Computed values

CuIr (P3̄m1, #164) by DFT (PBE) -> density of states within about 0.2 eV of the Fermi level 0.899 states/eV per atom, mean Fermi velocity 3.996 10⁵ m/s
HfMoSi (P3m1, #156) by DFT (PBEsol) -> density of states within about 0.2 eV of the Fermi level 0.521 states/eV per atom, mean Fermi velocity 4.272 10⁵ m/s, shear modulus (Hill average) 45.18 GPa, Young's modulus (Hill average) 123.6 GPa, elastic constant C11 214.0 GPa, elastic constant C12 100.4 GPa
Mo2Al3 (I4/mmm) by PET-OMAD-S (machine-learned potential) -> elastic constant C44 76.71 GPa, Poisson's ratio (Hill average) 0.321
AsInNY (P3m1, #156) by DFT (PBEsol) -> lowest optical phonon at the zone centre (negative if imaginary) 78.60 cm⁻¹
AlB₂N₂P (I4̄m2, #119) by DFT-LDA -> hole mass (harmonic mean over directions) 0.373 m_e
STeZn₂ (P4̄m2, #115), (001) biaxial strain, ε = +2.4% by PET-OMat-S (machine-learned potential) -> volume 25.2 Å³/atom
O₂Ru (P4₂/mnm, #136), -0.5% uniaxial strain parallel to [001] by WC -> volume 10.4 Å³/atom; vs experimental value: unstrained O2Ru (P42/mnm): volume 10.46 Å³/atom (diffraction)
galena (PbS) (Fm3̄m, #225), geometry optimized from Pmmn by r2SCAN meta-GGA (remark: doubtful: it includes the strain energy of another functional's geometry) -> energy relative to the rocksalt structure -0.66 meV/atom
ScCuS2 (P3m1), +0.8% uniaxial strain along [0001] by DFT (PBEsol) (remark: without LO-TO splitting) -> top optical phonon 368 cm-1
AlGaN₄Sc₂ (R3m, #160) by PET-MAD-S 1.6 (machine-learned potential) -> elastic constant C44 127.4 GPa, Poisson's ratio (Hill average) 0.237, longitudinal speed of sound in a polycrystal 9.180 km/s, transverse speed of sound in a polycrystal 5.387 km/s, elastic Debye temperature 824.5 K
zinc blende AlP by DFT (PBE) -> volume 20.9 Å³/atom
rock salt CaS, 4 GPa by DFT (PBE) -> mean electron mass 0.40 m_e